Calculated properties

trigonal CSi3 in P3 / r²SCAN (remark: doubtful: it includes the strain energy of another functional's geometry) / formation enthalpy: 0.17 eV per atom
cubic ordered Zn0.5Cd0.5In2O4 in F-43m / r²SCAN / formation enthalpy: -1.74 eV per atom
rhombohedral In2ScAlO6 in R3 / GGA-PBEsol / formation enthalpy: -2.47 eV per atom
cubic TiNbRu2 in Fm-3m / GGA-PBEsol / formation enthalpy: -0.46 eV per atom
tetragonal ordered LuTa0.5Nb0.5O4 in I-4m2 / r²SCAN / formation enthalpy: -3.37 eV per atom
orthorhombic Zr2TiN3 in Immm / MACE-MPA-0 (machine-learned potential) / formation enthalpy: -1.70 eV per atom
orthorhombic ordered Ga0.5Al0.5As0.5P0.5 in I212121 / PET-MAD-S 1.6 (machine-learned potential) / formation enthalpy: -0.57 eV per atom
beta-Si3N4 in P63/m / optB88-vdW (remark: doubtful: it includes the strain energy of another functional's geometry) / formation enthalpy: -1.33 eV per atom [lab value: formation enthalpy -828 kJ/mol (powder, 298.15 K, fluorine combustion calorimetry)]
rhombohedral CdP2SnS6 in R-3, 2D form, 1 ML / rev-vdW-DF2 / formation enthalpy: -0.40 eV per atom
1T-TiSe2 in P-3m1 / LDA / formation enthalpy: -1.16 eV per atom
orthorhombic Sr3As4 in Fdd2 / SCAN (remark: doubtful: it includes the strain energy of another functional's geometry) / formation enthalpy: -1.12 eV per atom
orthorhombic ordered Ta0.5Nb0.5As0.5P0.5 in Imm2 / PET-OMat-S (machine-learned potential) / formation enthalpy: -0.76 eV per atom
monoclinic Ti2SiO6 in C2 / revPBE (remark: doubtful: it includes the strain energy of another functional's geometry) / formation enthalpy: -2.86 eV per atom
rhombohedral ordered Si0.5Ge2.5N4 in R-3m / PBE+D3(BJ) (remark: doubtful: it includes the strain energy of another functional's geometry) / formation enthalpy: -0.24 eV per atom
hexagonal Pd2BiSb in P-6m2 / MACE-MPA-0 (machine-learned potential) / formation enthalpy: -0.39 eV per atom
rhombohedral Ga7AsSb6 in R3m / GGA-PBE / formation enthalpy: -0.18 eV per atom
SnSi3CGe3 in Amm2 / LAK (remark: doubtful: it includes the strain energy of another functional's geometry) / formation enthalpy: 0.27 eV per atom
orthorhombic ordered Cd0.75Zn0.25S in Pmm2 / PET-OMat-S+D3(BJ) (machine-learned potential) / formation enthalpy: -0.72 eV per atom
Ge2Sb2SeTe4 in Cm / GGA-PBEsol / formation enthalpy: -0.08 eV per atom
orthorhombic Nb2CN in Pmmn / GGA-PBE (remark: doubtful: it includes the strain energy of another functional's geometry) / formation enthalpy: -0.92 eV per atom
monoclinic Au3CuSn4 in C2/m / MACE-MPA-0 (machine-learned potential) / formation enthalpy: -0.15 eV per atom
monoclinic Sn4Si7Ge in Cm / PET-MAD-S 1.6 (machine-learned potential) / formation enthalpy: 0.13 eV per atom
monoclinic MgSiO3 in C2/m / GGA-PBE / formation enthalpy: -2.75 eV per atom [lab value: MgSiO3 (enstatite, Pbca): formation enthalpy -1548.9 kJ/mol (298 K)]
monoclinic ordered SnS1.5Se0.5 in Pm, 2D form, 1 ML / PBE+D3(BJ) / formation enthalpy: -0.40 eV per atom